Calculated properties

GGA-PBEsol run on LaZn₅ (P6/mmm) finished: formation enthalpy = -0.31 eV per atom; vs measured: formation enthalpy -188.4 kJ/mol (powder, 298 K, solution calorimetry in liquid tin)
revPBE run on Zr₃Sc (Pm3̄m) finished: formation enthalpy = 0.03 eV per atom
r²SCAN run on TiMoN (I4̄m2) finished: formation enthalpy = -0.91 eV per atom
AM05 run on TiNbCP (P4/mmm) finished: formation enthalpy = -0.59 eV per atom
MS2 run on Pd₂In₃ (P3̄m1) finished: formation enthalpy = -0.53 eV per atom; vs measured: formation enthalpy -285 kJ/mol (300 K, high-temperature direct drop calorimetry)
PET-OMat-S (machine-learned potential) run on Nb3CN (R3m) finished: formation enthalpy = -0.70 eV per atom
SevenNet-0 (machine-learned potential) run on HfVGe₂ (P4/mmm) (remark: not the ground state) finished: formation enthalpy = -0.18 eV per atom
r²SCAN run on In4P3As (P-4m2) (remark: doubtful: it includes the strain energy of another functional's geometry) finished: formation enthalpy = -0.38 eV per atom
PET-OMAD-S (machine-learned potential) run on Hf₂ZrB₆ (R3̄m) finished: formation enthalpy = -1.06 eV per atom
r²SCAN run on NbMo (Pm3̄m) finished: formation enthalpy = -0.13 eV per atom
GGA-PBE run on rock-salt AgBr (Fm-3m) finished: formation enthalpy = -0.38 eV per atom; vs measured: formation enthalpy -100.4 kJ/mol (298.15 K)
LDA run on WC-type TaC finished: formation enthalpy = -0.26 eV per atom; vs measured: TaC (Fm-3m): formation enthalpy -143.6 kJ/mol (298 K)
MACE-MPA-0 (machine-learned potential) run on D022 VAl₃ finished: formation enthalpy = -0.27 eV per atom; vs measured: formation enthalpy -111 kJ/mol (at 298 K, by calorimetry)
GGA-PBEsol run on NbAl (I4₁/amd) finished: formation enthalpy = -0.24 eV per atom
GGA-PBEsol run on rock-salt ScN (Fm-3m) finished: formation enthalpy = -2.07 eV per atom; vs measured: formation enthalpy -75 kcal/mol (298 K)
SevenNet-0 (machine-learned potential) run on AlP2 (P6/mmm) (remark: doubtful: it relaxed to a cell whose proportions differ from the given one's by over 8%) finished: formation enthalpy = 0.42 eV per atom
GGA-PBEsol run on ZrRuPtSi₂ (I4̄m2) finished: formation enthalpy = -0.92 eV per atom
LDA run on Hg₂SSe (P3m1) finished: formation enthalpy = -0.20 eV per atom
revTPSS run on CdSe (P6₃/mmc) finished: formation enthalpy = -0.47 eV per atom; vs measured: CdSe (α, P63mc): formation enthalpy -139 kJ/mol, or -0.7203 eV/atom (298.15 K, from vapour pressure at 813-1013 K, Knudsen effusion)
r²SCAN run on Zr2Mo2CN (I-4m2) finished: formation enthalpy = -0.53 eV per atom
SevenNet-0 (machine-learned potential) run on TaIrNiAl (P4mm) (remark: doubtful: it relaxed to a cell whose proportions differ from the given one's by over 8%) finished: formation enthalpy = -0.64 eV per atom
GGA-PBEsol run on NbTiN2 (R3m) finished: formation enthalpy = -1.21 eV per atom
GGA-PBE run on PbZnS₂ (P4̄m2) finished: formation enthalpy = -0.50 eV per atom
r²SCAN run on WTiC₂ (Pmm2) finished: formation enthalpy = -0.18 eV per atom
r²SCAN run on HfSiC₂ (P3m1) (remark: doubtful) finished: formation enthalpy = -0.21 eV per atom
PET-OMAD-S+D3(BJ) (machine-learned potential) run on GaBNAs (P6̄m2) finished: formation enthalpy = 0.18 eV per atom
GGA-PBEsol run on MgZn₃S₄ (I4̄2m) finished: formation enthalpy = -0.96 eV per atom
PET-OMAD-S (machine-learned potential) run on Sr₄Te₃Se (Pm3̄m) finished: formation enthalpy = -1.80 eV per atom
GGA-PBEsol run on TiNbWAl5 (P4/mmm) finished: formation enthalpy = -0.23 eV per atom
GGA-PBEsol run on NaNSe₃ (R3̄c) finished: formation enthalpy = 0.20 eV per atom
r²SCAN run on Hf₂ZrCN₂ (P3m1) finished: formation enthalpy = -1.69 eV per atom
MACE-MPA-0 (machine-learned potential) run on rutile SnO₂ (P4₂/mnm), relaxed from the Pnnm structure finished: formation enthalpy = -1.82 eV per atom; vs measured: formation enthalpy -581 kJ/mol (tetragonal, 293 K)